{"compound": "PbMn2Br6", "system": "Te_Br (next to 3 Mn) in a sheet, 1 in every 18 substituted", "method": "r2SCAN+rVV10", "remark": "doubtful: the k-mesh, or the interpolation on it, may be too coarse", "calculated gap between the highest occupied and lowest unoccupied levels [eV]": 0.000}
{"compound": "CaZnSbH", "space_group": "R-3m, no. 166", "method": "DFT-PBEsol", "C13 [GPa]": 21.54, "C33 [GPa]": 87.62, "C44 [GPa]": 31.48, "Poisson's ratio (Voigt–Reuss–Hill average)": 0.226, "longitudinal sound velocity v_l (polycrystalline) [km/s]": 4.427, "transverse wave speed c_T in a polycrystalline solid [km/s]": 2.634}
{"compound": "Mg2Pb3S4Se", "space_group": "R-3m, no. 166", "system": "(11-20)-oriented surface, 8.0 Å slab", "method": "DFT-HSE06", "remark": "doubtful: the cells may differ in a second way, such as a distortion that only some of them made, so their differences needn't come from the stated change", "conduction band minimum below the vacuum level [eV]": 3.03}
{"compound": "Ba2Ag2SeTeF2", "space_group": "P4mm, no. 99", "method": "DFT-r2SCAN", "calculated width of the largest electronic gap close to E_F [eV]": 1.800, "calculated gap between the highest occupied and lowest unoccupied levels [eV]": 1.800}
{"compound": "FrAuSe", "space_group": "Cmcm, no. 63", "method": "DFT-HSE06", "calculated energy gap [eV]": 2.37}
{"compound": "CoCu3Al5", "space_group": "I-4m2, no. 119", "method": "DFT-r2SCAN", "remark": "doubtful", "C44 [GPa]": 41.61, "Poisson's ratio (Voigt–Reuss–Hill average)": 0.333, "longitudinal sound velocity v_l (polycrystalline) [km/s]": 5.828, "transverse wave speed c_T in a polycrystalline solid [km/s]": 2.918, "elastic-constant Debye temperature T_D [K]": 392.1}
{"compound": "PdN2O6", "system": "neutral V_O (site 1 of 3) in a sheet, relative to the pure elements, supercell of 36 atoms", "method": "SevenNet-l3i5 (machine-learned potential)", "energy of formation [eV]": 0.68}
{"compound": "ScTa2Ga4", "space_group": "I4/mmm, no. 139", "system": "(101)-oriented surface, 8.4 Å slab", "method": "r2SCAN-L", "remark": "doubtful: it includes the strain energy of another functional's geometry", "specific surface energy [J m-2]": 1.51}
{"compound": "Mg2B", "space_group": "P-3m1, no. 164", "system": "Ga_B, 1 in every 18 substituted", "method": "v2-sregTM", "DOS within ~0.4 eV of E_F [states/eV per atom]": 0.314}
{"compound": "MgCN2", "space_group": "R-3m", "system": "Ga substituting for Mg, 25% Ga", "method": "DFT-HSE06", "calculated width of the largest electronic gap close to E_F [eV]": 2.009, "calculated gap between the highest occupied and lowest unoccupied levels [eV]": 0.000}
{"compound": "SrZrSbAsO8", "space_group": "Cm", "method": "DFT-r2SCAN", "remark": "doubtful", "harmonic average of the effective mass of holes over crystal directions [m₀]": 4.304}
{"compound": "CaMgLa2", "space_group": "P4/mmm, no. 123", "system": "(110)-oriented surface, 8.5 Å slab", "method": "DFT-HSE06", "electron work function [eV]": 2.85}
{"compound": "TaIrNi4", "space_group": "F-43m", "method": "WC", "DOS within ~0.4 eV of E_F [states/eV per atom]": 1.093}
{"compound": "Bi2O2Se", "space_group": "I4/mmm", "system": "Be substituting for Bi, 1 in 10", "method": "DFT-PBEsol", "remark": "doubtful: the moment doesn't fit the electron count, so bands are partly filled on this k-mesh", "calculated width of the largest electronic gap close to E_F [eV]": 0.803, "calculated gap between the highest occupied and lowest unoccupied levels [eV]": 0.000}
{"compound": "AsP", "system": "Si_As in a sheet, 1 in every 24 substituted", "method": "DFT-HSE06", "calculated width of the largest electronic gap close to E_F [eV]": 1.376, "calculated gap between the highest occupied and lowest unoccupied levels [eV]": 0.000}
{"compound": "half-Heusler ScNiSb", "space_group": "F-43m", "system": "(110) surface, 8.5 Å film", "observed": "bulk ScNiSb (F-43m): band gap = 0.38 eV (Arrhenius fit of resistivity)", "method": "DFT-HSE06", "calculated energy gap [eV]": 0.50}